{"compound": "P2Se3", "space_group": "P21/c", "system": "on the lattice of As2Se3", "method": "PBE+D3(BJ)", "calculated smallest direct gap [eV]": 1.260}
{"compound": "Cs2NaAuCl6", "space_group": "I4/mmm", "system": "+1.2% biaxial strain in the (110) plane", "method": "HSE06@PBE", "calculated smallest direct gap [eV]": 2.281}
{"compound": "Ba3GeO5", "space_group": "I4/mcm, no. 140", "method": "DFT-LDA", "remark": "doubtful", "volume [Å³/atom]": 16.3}
{"compound": "Ga5AlAs6", "space_group": "P3m1", "method": "GGA-PBE", "lattice constant a [Å]": 4.065, "lattice constant c [Å]": 19.89, "density [g/cm³]": 4.814, "mean distance to the nearest neighbour [Å]": 2.486}
{"compound": "SnCdO2", "space_group": "P4/nmm", "system": "on the lattice of SnGeO2", "method": "DFT-LDA", "density of states within about 0.2 eV of the Fermi level [states/eV per atom]": 0.545}
{"compound": "Rb2SrPbBr6", "space_group": "P21/c, no. 14", "system": "-3.6% [100] uniaxial strain, lateral dimensions fixed", "method": "GGA-PBE", "hole mass (harmonic mean over directions) [m_e]": 0.501, "energy relative to the unstrained cell [meV/atom]": 4.907, "uniaxial stress, positive in tension [GPa]": -1.068}
{"compound": "SnSiC2", "space_group": "P3m1, no. 156", "method": "r²SCAN", "remark": "without LO-TO splitting", "highest zone-center phonon [cm-1]": 806}
{"compound": "TiCrN2", "space_group": "Pmm2, no. 25", "method": "GGA-PBEsol", "volume [Å³/atom]": 8.6}
{"compound": "Zr3Si3N8", "space_group": "C2, no. 5", "method": "MACE-MPA-0 (machine-learned potential)", "formation energy [eV/atom]": -1.13}
{"compound": "half-Heusler NiMnSb", "space_group": "F-43m", "system": "at 15 GPa", "method": "GGA-PBE", "density of states within about 0.2 eV of the Fermi level [states/eV per atom]": 0.282, "mean Fermi velocity [10⁵ m/s]": 7.261, "spin polarisation near the Fermi level [%]": 53.03, "largest spin moment on one atom [μB]": 3.422, "experimental value": "NiMnSb (F-43m) at ambient pressure: ordered moment = 3.85 μB (for Mn, XMCD sum rules)"}
{"compound": "α-copper indium selenide", "method": "HSE", "calculated smallest direct gap [eV]": 0.619, "experimental value": "band gap = 1.02 eV (chalcopyrite, 300 K)"}
{"compound": "SnSSe", "system": "2D form", "method": "r²SCAN", "electron affinity [eV]": 5.20}